[GW (G0W0@r²SCAN)] BaIn₂O₄ (barium indium oxide) (space group P2₁/m, No. 11): calculated bandgap = 4.09 eV [experiment: BaIn2O4 (monoclinic, P21/c): band gap = 2.8 eV (powder, diffuse reflectance)]
[r²SCAN+rVV10] Cs₂CeUSe₆ (cesium cerium uranium selenide) (space group Fm3̄m, No. 225): VB1–VB2 splitting = 0.00 eV
[r²SCAN] Mg₁₃Al₁₆ intermetallic (space group I4̄3m, No. 217): Bader volume averaged over Mg sites = 7.6 Å³, Bader volume averaged over Al sites = 28.6 Å³
[r²SCAN] La₇Rh₅In₆Ge₃ (lanthanum rhodium indium germanide) (space group P6̄, No. 174): average net Bader charge per La atom = 1.44 e, average net Bader charge per Rh atom = -1.18 e, average net Bader charge per In atom = -0.22 e, average net Bader charge per Ge atom = -0.95 e
[r²SCAN+rVV10] Y₅GeBi₄ (space group I4/m, No. 87): elastic tensor component C16 = 20.3 GPa
[r²SCAN] YAgZn intermetallic (space group C2/m, No. 12): number of 4d electrons per yttrium atom in filled states = 2.3, normalized first moment of the occupied Y 4d projected density of states about EF = -1.96 eV, number of 4d electrons per silver atom in filled states = 9.8, normalized first moment of the occupied Ag 4d projected density of states about EF = -5.26 eV, number of 3d electrons per zinc atom in filled states = 10, normalized first moment of the occupied Zn 3d projected density of states about EF = -7.32 eV
[r²SCAN] Au₂Sn intermetallic (space group Pnma, No. 62): DOS at the Fermi level = 0.33 per eV per atom
[r²SCAN] KCuFeS₂ (potassium copper iron sulfide) (space group I4̄m2, No. 119): effective mass of holes in the a–b plane = 4.1 m_0, hole effective mass along [001] = 9.1 m_0
[r²SCAN] Sr₂Cu₄InGa₃ intermetallic (space group P4̄m2, No. 115): ΔHf = -0.30 eV/atom
[r²SCAN] La₂AlSn intermetallic (space group Amm2, No. 38): ΔHf = -0.72 eV/atom
[r²SCAN] Sc₆Pt₁₃In₄ intermetallic (space group Im3̄m, No. 229): position of the reflectivity dip = 410 nm, reflectivity at the dip = 48 %
[r²SCAN] ZrTi3Sb2P2 (space group P3m1): reflectivity (450 nm) = 48 %, reflectivity (550 nm) = 45 %, reflectivity (633 nm) = 47 %, reflectivity (650 nm) = 48 %